Relaxed structures from a DFT study of interstitial Ru in Sb2S3 (Pnma)

They can include metastable forms and reference structures, such as a clean host or a free molecule. Learned potentials proposed many of the starting structures, and made any amorphous part.

A periodic cell (RuS36Sb24, charge +2), relaxed in r2SCAN+rVV10 with forces of up to 0.20 eV/Å left:
61
Lattice="0 0 -11.2231 0 -11.4668 0 -11.522 0 0" pbc="T T T"
Sb -9.583 -7.001 -10.531
Sb -5.698 -7.097 -10.384
Sb -1.95 -7.077 -10.367
S -9.612 -1.389 -10.122
S -5.506 -1.312 -10.102
S -2.169 -1.324 -10.103
Ru -3.832 -10.996 -9.63
S -9.598 -9.331 -9.596
S -5.663 -9.413 -9.326
S -2.002 -9.41 -9.317
S -7.641 -6.418 -8.772
S -0.017 -6.406 -8.764
Sb -3.845 -2.732 -8.817
Sb -7.661 -2.39 -8.776
Sb -0.04 -2.384 -8.816
S -3.827 -6.295 -8.648
S -3.835 -0.587 -7.403
S -7.65 -0.403 -7.307
S -0.016 -0.414 -7.31
Sb -3.804 -8.327 -7.155
Sb -11.455 -8.361 -7.107
Sb -7.688 -8.36 -7.097
S -9.574 -3.344 -6.729
S -5.768 -3.398 -6.583
S -1.891 -3.399 -6.578
S -5.786 -7.194 -5.902
S -1.818 -7.195 -5.901
S -9.562 -7.123 -5.946
Sb -9.589 -1.14 -5.591
Sb -5.791 -1.15 -5.531
Sb -1.865 -1.147 -5.539
Sb -3.825 -4.522 -4.873
Sb -11.498 -4.532 -4.827
Sb -7.675 -4.536 -4.821
S -3.864 -9.947 -4.653
S -11.474 -10.003 -4.577
S -7.747 -10.011 -4.575
S -11.495 -2.246 -3.874
S -7.682 -2.247 -3.87
S -3.832 -2.29 -3.844
Sb -5.798 -8.806 -3.464
Sb -1.901 -8.816 -3.459
Sb -9.604 -8.895 -3.232
S -9.585 -5.16 -3.064
S -5.767 -5.201 -3.126
S -1.874 -5.194 -3.128
S -1.885 -11.033 -2.059
S -5.794 -11.03 -2.049
S -9.598 -10.987 -1.792
Sb -5.723 -3.229 -1.553
Sb -1.901 -3.224 -1.553
Sb -9.566 -3.191 -1.45
S -3.834 -8.033 -1.238
S -7.626 -8.114 -0.988
S -0.044 -8.116 -1.001
Sb -3.836 -10.38 -0.771
S -3.804 -4.362 -0.321
S -11.517 -4.273 -0.23
S -7.618 -4.278 -0.23
Sb -11.481 -10.364 -0.018
Sb -7.717 -10.377 -0.023

A periodic cell (RuS36Sb24, charge +4), relaxed in r2SCAN+rVV10 with forces of up to 0.17 eV/Å left:
61
Lattice="0 0 -11.2231 0 -11.4668 0 -11.522 0 0" pbc="T T T"
Sb -11.515 -10.365 -11.218
Sb -9.577 -7.017 -10.537
Sb -5.696 -7.083 -10.417
Sb -1.949 -7.062 -10.4
S -9.612 -1.466 -10.117
S -5.519 -1.265 -10.077
S -2.144 -1.26 -10.067
Ru -3.854 -11.078 -9.687
S -9.601 -9.356 -9.597
S -2.049 -9.406 -9.351
S -5.579 -9.404 -9.316
S -7.623 -6.44 -8.79
S -0.02 -6.415 -8.786
S -3.813 -6.252 -8.674
Sb -11.514 -2.451 -8.726
Sb -7.711 -2.477 -8.71
Sb -3.838 -2.608 -8.589
S -3.85 -0.451 -7.378
S -7.656 -0.418 -7.342
S -0.024 -0.406 -7.326
Sb -11.462 -8.357 -7.122
Sb -7.679 -8.373 -7.102
Sb -3.8 -8.267 -7.128
S -9.596 -3.312 -6.856
S -5.724 -3.379 -6.642
S -1.944 -3.371 -6.627
S -9.558 -7.154 -5.962
S -5.792 -7.18 -5.9
S -1.801 -7.18 -5.884
Sb -9.597 -1.101 -5.657
Sb -5.841 -1.148 -5.502
Sb -1.832 -1.144 -5.491
Sb -3.816 -4.529 -4.861
Sb -11.479 -4.584 -4.76
Sb -7.683 -4.59 -4.755
S -3.85 -9.928 -4.66
S -11.453 -10.03 -4.578
S -7.753 -10.038 -4.592
S -7.694 -2.256 -3.926
S -11.489 -2.244 -3.936
S -3.84 -2.294 -3.84
Sb -5.802 -8.805 -3.477
Sb -1.879 -8.809 -3.459
Sb -9.598 -8.921 -3.251
S -9.588 -5.159 -3.057
S -5.783 -5.199 -3.12
S -1.86 -5.191 -3.119
S -1.854 -11.055 -2.083
S -5.829 -11.049 -2.084
S -9.594 -11.007 -1.731
Sb -5.732 -3.199 -1.557
Sb -1.9 -3.196 -1.553
Sb -9.575 -3.148 -1.35
S -3.84 -8.074 -1.261
S -7.61 -8.129 -0.967
S -0.043 -8.131 -0.994
Sb -3.844 -10.429 -0.848
S -3.809 -4.302 -0.341
S -7.624 -4.296 -0.246
S 0 -4.291 -0.24
Sb -7.712 -10.384 -0.011

A periodic cell (RuS36Sb24, charge +4, atomic moments summing to 1.6 μB), relaxed in r2SCAN+rVV10 with forces of up to 0.14 eV/Å left:
61
Lattice="0 0 -11.2231 0 -11.4668 0 -11.522 0 0" pbc="T T T"
Sb -9.575 -6.988 -10.536
Sb -5.686 -7.065 -10.373
Sb -1.945 -7.042 -10.363
S -9.626 -1.428 -10.12
S -2.142 -1.289 -10.1
S -5.473 -1.241 -10.141
Ru -3.828 -10.996 -9.617
S -9.595 -9.318 -9.569
S -2.051 -9.405 -9.317
S -5.57 -9.38 -9.248
S -7.62 -6.409 -8.765
S -0.034 -6.4 -8.758
Sb -0.008 -2.426 -8.758
Sb -3.841 -2.639 -8.745
Sb -7.732 -2.419 -8.713
S -3.808 -6.23 -8.639
S -3.841 -0.515 -7.378
S -7.634 -0.373 -7.343
S -0.044 -0.391 -7.341
Sb -11.491 -8.333 -7.079
Sb -7.67 -8.343 -7.081
Sb -3.805 -8.236 -7.081
S -9.57 -3.285 -6.878
S -5.756 -3.385 -6.604
S -1.924 -3.387 -6.605
S -9.574 -7.142 -5.952
S -5.789 -7.146 -5.874
S -1.806 -7.137 -5.845
Sb -9.602 -1.069 -5.676
Sb -5.832 -1.151 -5.507
Sb -1.836 -1.153 -5.519
Sb -3.835 -4.499 -4.892
Sb -11.517 -4.563 -4.754
Sb -7.664 -4.563 -4.751
S -11.443 -10.001 -4.565
S -7.751 -10.004 -4.578
S -3.852 -9.905 -4.646
S -11.471 -2.221 -3.934
S -7.716 -2.232 -3.914
S -3.84 -2.279 -3.846
Sb -5.796 -8.794 -3.456
Sb -1.882 -8.799 -3.443
Sb -9.592 -8.874 -3.262
S -5.782 -5.207 -3.112
S -1.872 -5.192 -3.118
S -9.597 -5.159 -3.048
S -5.818 -11.046 -2.068
S -1.869 -11.047 -2.071
S -9.575 -10.964 -1.747
Sb -5.739 -3.208 -1.555
Sb -1.912 -3.205 -1.538
Sb -9.585 -3.182 -1.387
S -3.834 -8.027 -1.262
S -0.046 -8.105 -0.973
S -7.602 -8.094 -0.948
Sb -3.843 -10.378 -0.834
S -3.819 -4.344 -0.324
S -7.625 -4.291 -0.233
S -0.016 -4.291 -0.221
Sb -11.454 -10.357 -0.003
Sb -7.72 -10.36 -0.009

A periodic cell (RuS36Sb24), relaxed in r2SCAN+rVV10 with forces of up to 0.23 eV/Å left:
61
Lattice="0 0 -11.2231 0 -11.4668 0 -11.522 0 0" pbc="T T T"
Sb -0.074 -10.289 -11.06
Sb -3.796 -10.277 -10.99
Sb -9.509 -6.905 -10.386
Sb -5.791 -6.947 -10.446
S -9.625 -1.447 -10.157
S -5.796 -1.443 -10.155
S -1.951 -1.428 -10.148
S -5.796 -9.223 -9.488
S -9.614 -9.185 -9.442
S -1.925 -9.207 -9.35
Sb -7.703 -2.561 -8.917
Sb -3.873 -2.566 -8.904
Sb -0.023 -2.554 -8.9
Ru -1.871 -6.953 -8.829
S -7.651 -6.287 -8.671
S -4.087 -6.281 -8.625
S -11.196 -6.174 -8.573
S -11.518 -0.539 -7.374
S -7.699 -0.543 -7.382
S -3.873 -0.543 -7.384
Sb -11.422 -8.297 -7.223
Sb -3.925 -8.314 -7.108
Sb -7.66 -8.304 -7.031
S -9.607 -3.453 -6.606
S -5.765 -3.46 -6.619
S -1.928 -3.437 -6.628
S -1.926 -7.029 -6.192
S -9.483 -7.23 -5.749
S -5.82 -7.204 -5.748
Sb -9.606 -1.188 -5.624
Sb -5.792 -1.191 -5.646
Sb -1.94 -1.161 -5.644
Sb -11.492 -4.549 -4.878
Sb -3.852 -4.542 -4.878
Sb -7.68 -4.589 -4.818
S -3.837 -10.052 -4.562
S -0.037 -10.047 -4.57
S -7.677 -10.109 -4.518
S -7.688 -2.299 -3.86
S -3.848 -2.281 -3.875
S -0.008 -2.286 -3.884
Sb -9.598 -8.999 -3.259
Sb -5.78 -9.001 -3.241
Sb -1.911 -9.04 -3.218
S -9.604 -5.184 -3.086
S -5.75 -5.188 -3.085
S -1.915 -5.166 -3.149
S -9.657 -11.026 -1.756
S -5.718 -11.015 -1.714
S -1.933 -10.982 -1.689
Sb -9.555 -3.137 -1.585
Sb -5.778 -3.138 -1.604
Sb -1.909 -3.126 -1.646
S -7.699 -8.122 -1.076
S -0.011 -8.086 -1.006
S -3.815 -8.077 -0.947
S -7.665 -4.267 -0.315
S -11.499 -4.219 -0.331
S -3.832 -4.22 -0.338
Sb -7.687 -10.393 -0.123
Sb -1.883 -6.539 -0.101

A periodic cell (RuS36Sb24, atomic moments summing to 1.6 μB), relaxed in r2SCAN+rVV10 with forces of up to 0.19 eV/Å left:
61
Lattice="0 0 -11.2231 0 -11.4668 0 -11.522 0 0" pbc="T T T"
Sb -0.054 -10.302 -11.083
Sb -3.775 -10.297 -11.04
Sb -9.555 -6.894 -10.387
Sb -5.773 -6.906 -10.408
S -1.946 -1.474 -10.17
S -9.625 -1.447 -10.156
S -5.792 -1.443 -10.158
S -9.645 -9.166 -9.445
S -5.726 -9.171 -9.439
S -1.919 -9.406 -9.342
Ru -1.893 -7.113 -8.88
Sb -7.7 -2.556 -8.916
Sb -3.874 -2.572 -8.909
Sb -0.014 -2.567 -8.9
S -7.675 -6.268 -8.678
S -4.03 -6.169 -8.577
S -11.299 -6.135 -8.556
S -11.519 -0.546 -7.377
S -7.697 -0.542 -7.382
S -3.866 -0.547 -7.384
Sb -11.416 -8.279 -7.168
Sb -3.914 -8.29 -7.145
Sb -7.668 -8.29 -7.041
S -9.603 -3.452 -6.608
S -5.763 -3.456 -6.619
S -1.924 -3.432 -6.62
S -1.907 -7.085 -6.11
S -9.491 -7.182 -5.758
S -5.84 -7.184 -5.766
Sb -9.608 -1.186 -5.627
Sb -5.785 -1.189 -5.644
Sb -1.936 -1.157 -5.645
Sb -11.503 -4.537 -4.879
Sb -3.844 -4.543 -4.874
Sb -7.678 -4.584 -4.818
S -7.693 -10.079 -4.545
S -3.848 -10.065 -4.543
S -0.017 -10.047 -4.543
S -7.684 -2.295 -3.857
S -3.848 -2.281 -3.877
S -0.004 -2.279 -3.879
Sb -9.592 -8.964 -3.272
Sb -5.785 -8.988 -3.268
Sb -1.925 -9.029 -3.229
S -9.602 -5.188 -3.09
S -5.747 -5.195 -3.089
S -1.914 -5.167 -3.146
S -9.6 -10.998 -1.759
S -5.773 -11.005 -1.743
S -1.927 -10.989 -1.69
Sb -9.557 -3.147 -1.595
Sb -5.775 -3.147 -1.607
Sb -1.902 -3.136 -1.623
S -7.685 -8.061 -1.025
S -3.833 -8.089 -0.986
S -0.011 -8.096 -1.026
S -7.665 -4.272 -0.318
S -11.489 -4.237 -0.331
S -3.833 -4.232 -0.33
Sb -7.684 -10.356 -0.122
Sb -1.91 -6.584 -0.112

A periodic cell (RuS36Sb24, charge -2), relaxed in r2SCAN+rVV10 with forces of up to 0.20 eV/Å left:
61
Lattice="0 0 -11.2231 0 -11.4668 0 -11.522 0 0" pbc="T T T"
Sb -1.932 -6.69 -10.648
Sb -9.726 -6.83 -10.287
Sb -5.677 -6.819 -10.307
S -9.64 -1.431 -10.187
S -5.767 -1.413 -10.176
S -1.938 -1.436 -10.193
S -1.935 -9.024 -9.729
S -5.82 -9.154 -9.601
S -9.543 -9.123 -9.526
Sb -3.873 -2.608 -9.01
Sb -0.003 -2.626 -9.007
Sb -7.7 -2.537 -8.897
S -3.633 -6.312 -8.746
S -0.268 -6.286 -8.743
S -7.637 -6.194 -8.634
Ru -1.932 -7.873 -7.597
S -3.773 -0.659 -7.387
S -0.054 -0.661 -7.403
S -7.692 -0.499 -7.422
Sb -7.643 -8.219 -7.032
Sb -11.278 -9.072 -6.879
Sb -4.079 -9.07 -6.855
S -9.585 -3.439 -6.678
S -5.775 -3.44 -6.683
S -1.901 -3.531 -6.552
S -9.666 -7.166 -6.014
S -5.641 -7.158 -5.96
Sb -9.61 -1.169 -5.709
Sb -5.731 -1.199 -5.667
S -1.931 -6.862 -5.512
Sb -1.915 -1.256 -5.52
Sb -3.739 -4.714 -4.919
Sb -0.056 -4.674 -4.903
Sb -7.661 -4.606 -4.877
S -7.703 -9.935 -4.591
S -3.755 -9.941 -4.461
S -0.133 -9.931 -4.531
S -11.501 -2.29 -3.886
S -7.672 -2.31 -3.934
S -3.858 -2.278 -3.897
Sb -1.935 -8.523 -3.395
Sb -9.548 -8.826 -3.198
Sb -5.847 -8.802 -3.195
S -9.54 -5.216 -3.096
S -5.778 -5.221 -3.094
S -1.913 -5.075 -3.077
S -9.628 -10.933 -1.872
S -5.778 -10.924 -1.862
S -1.902 -10.81 -1.797
Sb -5.776 -3.174 -1.655
Sb -9.54 -3.173 -1.637
Sb -1.898 -2.976 -1.644
S -7.707 -8.008 -1.21
S -3.974 -7.975 -1.128
S -11.384 -7.944 -1.068
S -11.516 -4.195 -0.407
S -3.801 -4.173 -0.389
S -7.654 -4.251 -0.316
Sb -7.682 -10.206 -0.079
Sb -3.828 -10.232 -0.109
Sb -0.035 -10.227 -0.103

A periodic cell (RuS36Sb24, charge -1, atomic moments summing to 0.9 μB), relaxed in r2SCAN+rVV10 with forces of up to 0.18 eV/Å left:
61
Lattice="0 0 -11.2231 0 -11.4668 0 -11.522 0 0" pbc="T T T"
Sb -1.926 -6.727 -10.621
Sb -9.715 -6.834 -10.315
Sb -5.702 -6.824 -10.341
S -9.627 -1.423 -10.19
S -5.762 -1.403 -10.198
S -1.926 -1.425 -10.197
S -1.938 -9.064 -9.666
S -5.81 -9.168 -9.635
S -9.557 -9.14 -9.556
Sb -3.858 -2.581 -9.011
Sb 0 -2.612 -8.999
Sb -7.691 -2.521 -8.918
S -3.662 -6.288 -8.755
S -0.244 -6.255 -8.745
S -7.642 -6.219 -8.667
Ru -1.977 -7.777 -7.558
S -3.781 -0.628 -7.396
S -0.04 -0.638 -7.401
S -7.674 -0.499 -7.418
Sb -7.647 -8.232 -7.033
Sb -11.255 -9.001 -6.881
Sb -4.136 -8.999 -6.841
S -9.575 -3.44 -6.674
S -5.758 -3.443 -6.655
S -1.903 -3.517 -6.578
S -9.659 -7.151 -6.021
S -5.68 -7.129 -5.954
Sb -9.606 -1.182 -5.683
Sb -5.74 -1.182 -5.681
Sb -1.898 -1.249 -5.565
S -1.899 -6.891 -5.477
Sb -0.054 -4.654 -4.89
Sb -7.675 -4.583 -4.886
Sb -3.794 -4.637 -4.873
S -0.096 -9.966 -4.567
S -7.707 -9.934 -4.585
S -3.793 -9.977 -4.491
S -11.493 -2.28 -3.891
S -7.673 -2.302 -3.921
S -3.852 -2.284 -3.887
Sb -1.947 -8.679 -3.287
Sb -9.561 -8.832 -3.214
Sb -5.85 -8.804 -3.202
S -9.55 -5.221 -3.101
S -5.768 -5.21 -3.1
S -1.907 -5.091 -3.071
S -9.639 -10.934 -1.871
S -5.771 -10.926 -1.866
S -1.898 -10.842 -1.834
Sb -9.546 -3.183 -1.642
Sb -5.761 -3.167 -1.64
Sb -1.887 -3.012 -1.633
S -7.706 -8.016 -1.212
S -11.429 -7.967 -1.084
S -3.925 -8.001 -1.146
S -11.507 -4.205 -0.383
S -3.791 -4.186 -0.378
S -7.644 -4.252 -0.322
Sb -11.517 -10.237 -0.091
Sb -7.678 -10.228 -0.092
Sb -3.856 -10.246 -0.097

A periodic cell (RuS36Sb24, charge +1, atomic moments summing to 0.8 μB), relaxed in r2SCAN+rVV10 with forces of up to 0.21 eV/Å left:
61
Lattice="0 0 -11.2231 0 -11.4668 0 -11.522 0 0" pbc="T T T"
Sb -3.749 -10.44 -11.206
Sb -7.699 -10.256 -11.022
Sb -5.757 -6.971 -10.392
Sb -9.592 -6.925 -10.332
Sb -1.941 -6.829 -10.328
S -1.876 -1.775 -10.273
S -9.591 -1.522 -10.192
S -5.779 -1.488 -10.203
Ru -1.846 -11.076 -9.473
S -5.737 -9.268 -9.439
S -9.662 -9.22 -9.417
Sb -11.421 -2.808 -8.971
Sb -3.914 -2.743 -9.006
Sb -7.669 -2.619 -8.951
S -1.89 -8.862 -8.818
S -7.673 -6.29 -8.638
S -3.97 -6.204 -8.597
S -11.42 -6.149 -8.564
S -3.515 -0.43 -7.859
S -0.134 -0.53 -7.728
S -7.685 -0.538 -7.428
Sb -11.496 -8.206 -7.118
Sb -3.882 -8.226 -7.069
Sb -7.679 -8.236 -7
S -1.904 -3.464 -6.679
S -9.626 -3.399 -6.677
S -5.671 -3.378 -6.689
Sb -1.9 -1.112 -5.92
S -1.936 -7.177 -5.812
S -9.455 -7.104 -5.683
S -5.857 -7.12 -5.715
Sb -9.575 -1.137 -5.726
Sb -5.865 -1.206 -5.596
Sb -7.639 -4.611 -4.87
Sb -11.467 -4.493 -4.908
Sb -3.809 -4.52 -4.898
S -0.051 -10.022 -4.563
S -3.934 -10.043 -4.543
S -7.781 -10.083 -4.364
S -7.672 -2.125 -4.04
S -3.843 -2.269 -3.897
S -11.502 -2.246 -3.916
Sb -2.002 -8.923 -3.385
Sb -9.708 -8.888 -3.267
Sb -5.814 -8.964 -3.167
S -1.894 -5.212 -3.169
S -9.497 -5.095 -3.14
S -5.793 -5.15 -3.132
S -1.956 -11.025 -1.902
Sb -1.873 -3.159 -1.778
S -5.784 -10.994 -1.691
S -9.819 -10.944 -1.618
Sb -5.739 -3.17 -1.549
Sb -9.537 -3.137 -1.503
S -7.724 -8.07 -0.929
S -3.693 -8.087 -0.751
S -0.166 -7.997 -0.831
S -11.455 -4.304 -0.422
S -3.807 -4.276 -0.383
S -7.637 -4.323 -0.279
Sb -0.195 -10.324 -0.147

A periodic cell (RuS36Sb24, charge +3, atomic moments summing to 0.9 μB), relaxed in r2SCAN+rVV10 with forces of up to 0.10 eV/Å left:
61
Lattice="0 0 -11.2231 0 -11.4668 0 -11.522 0 0" pbc="T T T"
Sb -9.582 -6.987 -10.529
Sb -5.7 -7.084 -10.404
Sb -1.948 -7.066 -10.388
S -9.617 -1.44 -10.114
S -5.511 -1.291 -10.112
S -2.149 -1.302 -10.107
Ru -3.838 -11.025 -9.649
S -9.598 -9.325 -9.588
S -5.606 -9.386 -9.291
S -2.03 -9.391 -9.306
S -7.634 -6.415 -8.774
S -0.016 -6.4 -8.766
Sb -3.845 -2.679 -8.753
Sb -0.011 -2.43 -8.761
S -3.818 -6.267 -8.661
Sb -7.705 -2.442 -8.73
S -3.835 -0.561 -7.371
S -7.641 -0.407 -7.336
S -0.033 -0.41 -7.33
Sb -11.468 -8.34 -7.099
Sb -7.677 -8.346 -7.087
Sb -3.805 -8.289 -7.139
S -9.582 -3.316 -6.83
S -5.755 -3.405 -6.599
S -1.905 -3.404 -6.584
S -5.788 -7.175 -5.891
S -1.814 -7.175 -5.882
S -9.563 -7.134 -5.939
Sb -9.593 -1.108 -5.648
Sb -5.812 -1.161 -5.525
Sb -1.844 -1.158 -5.518
Sb -3.822 -4.527 -4.886
Sb -11.506 -4.57 -4.79
Sb -7.666 -4.577 -4.78
S -3.861 -9.938 -4.651
S -11.456 -10.012 -4.571
S -7.759 -10.016 -4.58
S -11.476 -2.252 -3.911
S -7.702 -2.257 -3.908
S -3.835 -2.3 -3.852
Sb -5.804 -8.809 -3.476
Sb -1.893 -8.816 -3.467
Sb -9.605 -8.893 -3.251
S -9.586 -5.174 -3.058
S -5.776 -5.213 -3.123
S -1.866 -5.201 -3.126
S -5.811 -11.046 -2.071
S -1.875 -11.046 -2.071
S -9.592 -10.981 -1.752
Sb -5.722 -3.22 -1.555
Sb -1.904 -3.216 -1.55
Sb -9.572 -3.201 -1.415
S -3.834 -8.026 -1.246
S -7.613 -8.114 -0.975
S -0.047 -8.117 -0.992
Sb -3.843 -10.384 -0.817
S -3.807 -4.356 -0.334
S -7.612 -4.3 -0.243
S -0.006 -4.296 -0.236
Sb -11.487 -10.359 0.001
Sb -7.722 -10.376 -0.021

A periodic cell (RuS36Sb24, charge +6), relaxed in r2SCAN+rVV10 with forces of up to 0.19 eV/Å left:
61
Lattice="0 0 -11.2231 0 -11.4668 0 -11.522 0 0" pbc="T T T"
Sb -7.682 -10.327 -11.203
S -3.7 -4.552 -11.086
Sb -5.943 -6.963 -10.609
Sb -9.598 -6.844 -10.424
S -9.646 -1.425 -10.159
S -5.807 -1.362 -10.146
S -1.908 -1.341 -10.051
S -9.629 -9.161 -9.56
S -5.681 -9.164 -9.545
S -1.905 -9.012 -9.361
S -3.552 -5.428 -9.136
Sb -7.704 -2.607 -9.092
Ru -1.898 -6.834 -8.989
S -7.711 -6.278 -8.766
Sb -0.045 -2.541 -8.841
Sb -3.854 -2.376 -8.828
S -11.323 -6.212 -8.485
S -7.723 -0.685 -7.266
S -11.468 -0.53 -7.278
Sb -7.588 -8.32 -7.215
S -3.934 -0.5 -7.188
Sb -11.336 -8.452 -7.014
Sb -3.898 -8.844 -6.878
S -2.021 -7.142 -6.57
S -1.92 -3.421 -6.593
S -5.79 -3.564 -6.47
S -9.64 -3.567 -6.311
S -5.617 -7.18 -6.125
S -9.41 -7.224 -5.832
Sb -9.63 -1.144 -5.671
Sb -5.819 -1.25 -5.514
Sb -1.979 -1.235 -5.495
Sb -3.979 -4.561 -4.943
Sb -11.441 -4.617 -4.78
S -7.614 -10.108 -4.56
S -3.848 -10.02 -4.56
S -11.446 -9.93 -4.643
Sb -7.711 -4.743 -4.65
S -3.809 -2.375 -3.791
S -0.188 -2.445 -3.581
S -7.593 -2.463 -3.535
Sb -9.49 -8.888 -3.41
Sb -5.805 -8.884 -3.319
Sb -1.832 -8.933 -3.223
S -5.684 -5.353 -3.018
S -9.647 -5.288 -2.976
S -1.986 -5.396 -2.719
S -1.875 -10.97 -1.857
S -9.588 -10.892 -1.743
S -5.677 -10.88 -1.748
Sb -5.87 -3.231 -1.741
Sb -1.833 -3.113 -1.614
Sb -9.608 -3.178 -1.546
S -11.491 -8.007 -1.267
S -3.763 -7.981 -1.191
S -7.644 -7.976 -0.981
Sb -1.807 -6.437 -0.434
S -7.684 -4.261 -0.279
S -0.035 -4.233 -0.182
Sb -3.804 -10.224 -0.07
Sb -11.493 -10.223 -0.049

A periodic cell (RuS36Sb24, charge +5, atomic moments summing to 0.9 μB), relaxed in r2SCAN+rVV10 with forces of up to 0.15 eV/Å left:
61
Lattice="0 0 -11.2231 0 -11.4668 0 -11.522 0 0" pbc="T T T"
Sb -9.578 -7.009 -10.547
Sb -5.692 -7.08 -10.377
Sb -1.944 -7.06 -10.369
S -9.61 -1.468 -10.139
S -2.163 -1.303 -10.077
S -5.469 -1.241 -10.147
Ru -3.861 -11.043 -9.638
S -9.589 -9.341 -9.578
S -2.068 -9.424 -9.333
S -5.564 -9.396 -9.234
S -7.614 -6.429 -8.775
S -0.032 -6.423 -8.769
Sb -11.51 -2.474 -8.756
Sb -7.707 -2.443 -8.723
S -3.806 -6.238 -8.643
Sb -3.811 -2.63 -8.615
S -3.861 -0.474 -7.366
S -7.631 -0.389 -7.363
S -0.032 -0.417 -7.361
Sb -11.501 -8.354 -7.084
Sb -7.666 -8.369 -7.089
Sb -3.802 -8.235 -7.085
S -9.575 -3.311 -6.937
S -1.956 -3.38 -6.667
S -5.746 -3.392 -6.62
S -9.576 -7.17 -5.97
S -5.79 -7.16 -5.882
S -1.807 -7.149 -5.847
Sb -9.6 -1.094 -5.719
Sb -5.852 -1.164 -5.484
Sb -1.824 -1.161 -5.524
Sb -3.839 -4.522 -4.88
Sb -7.677 -4.592 -4.751
S -3.84 -9.904 -4.667
Sb -11.488 -4.61 -4.72
S -11.437 -10.032 -4.578
S -7.746 -10.031 -4.598
S -11.468 -2.24 -3.973
S -7.728 -2.252 -3.929
S -3.843 -2.289 -3.851
Sb -5.793 -8.807 -3.464
Sb -1.871 -8.816 -3.438
Sb -9.584 -8.901 -3.287
S -9.596 -5.175 -3.05
S -5.791 -5.215 -3.124
S -1.869 -5.211 -3.114
S -5.821 -11.066 -2.089
S -1.867 -11.07 -2.083
S -9.569 -10.984 -1.742
Sb -5.747 -3.209 -1.561
Sb -1.92 -3.215 -1.541
S -3.835 -8.047 -1.284
Sb -9.589 -3.16 -1.35
S -0.045 -8.124 -0.973
Sb -3.845 -10.396 -0.853
S -7.596 -8.108 -0.946
S -3.834 -4.343 -0.348
S -7.634 -4.31 -0.248
S -0.015 -4.312 -0.239
Sb -11.458 -10.375 -0.002
Sb -7.715 -10.374 -0.013

A periodic cell (RuS36Sb24, charge +5, atomic moments summing to 2.4 μB), relaxed in r2SCAN+rVV10:
61
Lattice="0 0 -11.2231 0 -11.4668 0 -11.522 0 0" pbc="T T T"
Sb -9.578 -7.016 -10.55
Sb -5.693 -7.072 -10.368
Sb -1.951 -7.051 -10.378
S -9.599 -1.462 -10.129
S -5.492 -1.272 -10.124
S -2.184 -1.263 -10.111
Ru -3.829 -11.031 -9.567
S -9.597 -9.34 -9.569
S -5.592 -9.433 -9.308
S -2.046 -9.424 -9.343
S -7.614 -6.429 -8.772
S -0.041 -6.415 -8.771
Sb -3.838 -2.678 -8.736
Sb -11.47 -2.471 -8.722
Sb -7.691 -2.438 -8.741
S -3.818 -6.244 -8.649
S -3.845 -0.514 -7.383
S -7.624 -0.396 -7.356
S -0.049 -0.401 -7.363
Sb -7.667 -8.357 -7.084
Sb -11.499 -8.347 -7.1
Sb -3.805 -8.234 -7.052
S -9.589 -3.299 -6.919
S -5.743 -3.4 -6.621
S -1.924 -3.386 -6.638
S -9.578 -7.168 -5.966
S -5.792 -7.15 -5.867
S -1.812 -7.148 -5.848
Sb -9.595 -1.068 -5.71
Sb -5.851 -1.178 -5.492
Sb -1.81 -1.17 -5.506
Sb -3.827 -4.515 -4.903
S -3.848 -9.914 -4.651
Sb -11.506 -4.586 -4.741
Sb -7.662 -4.594 -4.75
S -11.449 -10.026 -4.579
S -7.745 -10.03 -4.591
S -3.837 -2.286 -3.857
S -11.46 -2.229 -3.941
S -7.734 -2.239 -3.946
Sb -5.799 -8.812 -3.454
Sb -1.879 -8.819 -3.44
Sb -9.595 -8.904 -3.273
S -9.597 -5.16 -3.058
S -5.78 -5.213 -3.126
S -1.87 -5.203 -3.12
S -5.812 -11.063 -2.066
S -1.865 -11.065 -2.065
S -9.59 -10.992 -1.761
Sb -5.742 -3.221 -1.555
Sb -1.916 -3.215 -1.552
Sb -9.58 -3.174 -1.361
S -3.829 -8.045 -1.274
S -7.609 -8.118 -0.954
S -0.045 -8.121 -0.98
Sb -3.84 -10.388 -0.835
S -3.823 -4.349 -0.334
S -7.624 -4.326 -0.247
S -0.018 -4.289 -0.228
Sb -11.465 -10.372 -0.008
Sb -7.74 -10.387 -0.022

A periodic cell (RuS36Sb24, charge -4), relaxed in r2SCAN+rVV10 with forces of up to 0.19 eV/Å left:
61
Lattice="0 0 -11.2231 0 -11.4668 0 -11.522 0 0" pbc="T T T"
Sb -1.89 -6.742 -10.671
Sb -5.594 -6.911 -10.356
S -2.156 -1.309 -10.422
Sb -9.627 -6.764 -10.168
S -9.608 -1.353 -10.241
S -5.81 -1.41 -10.236
S -1.885 -9.061 -9.724
S -5.811 -9.191 -9.541
S -9.529 -9.14 -9.532
Sb -10.96 -3.338 -9.362
Sb -7.941 -2.916 -9.31
Sb -3.861 -2.584 -9.282
S -3.585 -6.364 -8.754
S -0.218 -6.337 -8.696
S -7.665 -6.213 -8.586
Ru -1.922 -7.971 -7.588
S -7.759 -0.559 -7.414
S -3.795 -0.645 -7.425
S -0.114 -0.544 -7.342
Sb -11.32 -9.243 -6.864
Sb -7.648 -8.221 -6.905
Sb -4.086 -9.103 -6.835
S -5.775 -3.465 -6.596
S -1.931 -3.51 -6.472
S -9.687 -3.4 -6.502
S -5.621 -7.133 -5.937
S -9.555 -7.119 -5.825
Sb -5.87 -1.152 -5.806
Sb -1.948 -1.161 -5.67
Sb -9.638 -1.058 -5.745
S -1.922 -6.874 -5.534
Sb -7.731 -4.569 -4.899
Sb -3.834 -4.582 -4.831
Sb -0.132 -4.584 -4.831
S -7.657 -9.902 -4.534
S -3.724 -9.915 -4.436
S -0.105 -9.898 -4.445
S -7.695 -2.282 -3.854
S -3.904 -2.273 -3.749
S -0.024 -2.249 -3.735
Sb -1.923 -8.402 -3.449
Sb -9.526 -8.759 -3.205
Sb -5.794 -8.778 -3.118
S -9.552 -5.182 -3.057
S -5.852 -5.198 -3.041
S -1.96 -5.062 -2.998
S -9.567 -10.894 -1.869
S -5.737 -10.923 -1.855
S -1.887 -10.771 -1.804
Sb -9.592 -3.05 -1.827
Sb -5.771 -3.091 -1.693
Sb -2.019 -2.842 -1.653
S -7.633 -7.994 -1.145
S -3.934 -7.959 -1.053
S -11.364 -7.939 -1.083
S -11.507 -4.188 -0.453
S -3.86 -4.192 -0.377
S -7.708 -4.237 -0.333
Sb -3.726 -10.367 -0.082
Sb -11.481 -10.213 -0.119
Sb -7.633 -10.208 -0.016
